Computed values

Compound & Space group & Case & Theory & Remark & Result & expt. \\
\hline
fcc cobalt monohydride & - & - & vdW-DF-cx & - & D(E) averaged from about 0.4 eV below to about 0.4 eV above E$_F$ 0.709 states/eV per atom; spin polarization near the Fermi level -54.79 %; largest atomic spin magnetic moment 1.106 Bohr magnetons & ordered moment 1.3 μB (powder, for Co) \\
monoclinic Y$_2$ScInGa$_2$N$_6$ & Cm, #8 & - & PBEsol & - & harmonic average of the effective mass of holes over crystal directions 0.622 mₑ & - \\
ZnO & - & (10-10) film, about 11 Å thick, with Cd for the outermost Zn & WC & - & electron affinity (EA) 4.7 eV & - \\
tetragonal As$_2$S$_2$Te & I4$_1$md, #109 & - & PBE0@PBE & - & calculated electronic band gap 2.6 eV & - \\
tetragonal HfGeO$_4$ (hafnium germanate) & I$\bar{4}$m2, #119 & (100)-oriented surface, 3.9 Å thick & PET-MAD-S 1.6+D3(BJ) (machine-learned potential) & - & E$_{surf}$ 1.0 J/m2 & - \\
orthorhombic IrSbS & Pmn2$_1$, #31 & - & LDA & - & calculated minimum direct band gap 0.859 eV & - \\
KTlCl2 & P-3m1 & - & PBEsol & - & formation energy -1.5 eV/atom & - \\
alpha-alumina & R$\bar{3}$c, #167 & (0001)-oriented surface, 8.7 Å thick & PBEsol & - & calculated electronic band gap 4.7 eV & bulk Al2O3 (α (sapphire), R-3c): band gap 8.8 eV \\
In2AlSb2As & P3m1 & (11-20) surface, 6.6 Å film & MACE-MPA-0 (machine-learned potential) & - & E$_{surf}$ 0.4 J/m2 & - \\
tetragonal Ta$_2$Si (ditantalum silicide) & I4/mcm, #140 & (101)-oriented surface, 9.8 Å thick & PW91 & - & D(E) averaged from about 0.2 eV below to about 0.2 eV above E$_F$ 0.853 states/eV per atom & - \\
NbWCSi & Pmm2 & N substituting for C, 12.5% N & PBE & - & D(E) averaged from about 0.4 eV below to about 0.4 eV above E$_F$ 0.423 states/eV per atom & - \\
monoclinic ZnSnO$_3$ (zinc metastannate) & C2/m, #12 & (001)-oriented surface, 7.7 Å thick & PBE & - & electron affinity (EA) 6.0 eV & - \\
rhombohedral GaAlAsSb & R3m, #160 & Zn$_{\mathrm{Al}}$, sublattice concentration 1/7 & LDA & doubtful: it includes the strain energy of another functional's geometry & substitutional energy 0.8 eV & - \\
In3GaAlSb5 & Pm & - & r²SCAN & - & crystal density 5.330 g/cm^3; mean distance to the closest neighbouring atom 2.725 Å; lattice parameter along the a axis 7.829 Å; lattice parameter b 4.534 Å; length of lattice vector c 18.62 Å; lattice angle β of the conventional cell 98.05 ° & - \\
orthorhombic MgZnO$_2$ & Cmmm, #65 & (100)-oriented surface, 7.8 Å thick & PBEsol & - & E$_{surf}$ 2.9 J/m2 & - \\
trigonal Ni$_2$In$_3$ & P$\bar{3}$m1, #164 & (0001)-oriented surface, 5.4 Å thick & PET-OMAD-S (machine-learned potential) & - & E$_{surf}$ 1.1 J/m2 & - \\
Zr2TiSnN4Cl4 & Fmm2 & sheet, 3 layers & LDA & doubtful & ionization energy 6.8 eV & - \\
monoclinic Cd$_2$Zn$_2$Se$_3$Te & Cm, #8 & (010)-oriented surface, 6.3 Å thick & r²SCAN & doubtful: it includes the strain energy of another functional's geometry & E$_{surf}$ 0.3 J/m2 & - \\
monoclinic Ta$_2$WMoN$_4$ & Cm, #8 & - & PBEsol & - & min. internuclear distance 1.938 Å & - \\
W3MoN4 & Cm & - & PBE & - & lattice parameter along the a axis 7.622 Å; lattice parameter b 2.873 Å; length of lattice vector c 7.642 Å & - \\
monoclinic BiSbTe$_3$ & C2/m, #12 & - & SevenNet-0+D3(BJ) (machine-learned potential) & - & volume 32 Å3/atom & - \\
monoclinic GeSiO$_4$ & Pc, #7 & - & PBE & - & lattice parameter along the a axis 5.102 Å; lattice parameter b 7.155 Å; length of lattice vector c 5.212 Å; crystal density 2.875 g/cm^3; mean distance to the closest neighbouring atom 1.674 Å; lattice angle β of the conventional cell 90.71 ° & - \\
α-germanium monosulfide & - & two-dimensional (2D) nanosheet, 4-layer-thick film & HSE06@PBE & - & electron affinity (EA) 3.4 eV & GeS (Pnma): electron affinity 4.11 eV (photoemission ionisation energy minus band gap) \\
rhombohedral Mo$_4$Se$_7$S & R3m, #160 & - & r2SCAN+D3(BJ) & - & lattice parameter along the a axis 6.575 Å; length of lattice vector c 19.37 Å; crystal density 6.654 g/cm^3; mean distance to the closest neighbouring atom 2.483 Å; average spacing between adjacent layers 6.457 Å & - \\
trigonal MgZnTe$_2$ & P3m1, #156 & (11$\bar{2}$0)-oriented surface, 13.4 Å thick & PBE0@PBE & - & calculated electronic band gap 3.3 eV & - \\
monoclinic SnSi$_2$N$_4$ & P2$_1$/m, #11 & (010)-oriented surface, 4.6 Å thick & r²SCAN & - & mean distance to the closest neighbouring atom 1.726 Å; film thickness t from the outermost nuclear positions 3.705 Å; min. internuclear distance 1.612 Å & - \\
monoclinic Mo$_2$S$_3$Se & C2/m, #12 & - & LDA & - & calculated minimum direct band gap 1.427 eV & - \\
monoclinic PtCu$_2$Al$_2$ & C2/m, #12 & (001)-oriented surface, 17.8 Å thick & PET-OMat-S (machine-learned potential) & - & E$_{surf}$ 1.5 J/m2 & - \\
SnGeSSe & Pmc21 & sheet, 2 layers & LDA & doubtful & electron affinity (EA) 4.3 eV & - \\
trigonal CuAl$_3$ & P$\bar{3}$m1, #164 & Cd$_{\mathrm{Al}}$ (next to 9 Al and 3 Cu), sublattice concentration 1/27 & PBEsol & - & substitutional energy 0.6 eV & - \\
monoclinic Sn$_2$S$_2$SeTe & Cm, #8 & - & rVV10 & - & volume 27 Å3/atom & - \\
trigonal SrMg$_2$Bi$_2$ & P$\bar{3}$m1, #164 & (11$\bar{2}$0)-oriented surface, 9.6 Å thick & HSE06 & - & calculated electronic band gap 1.2 eV & - \\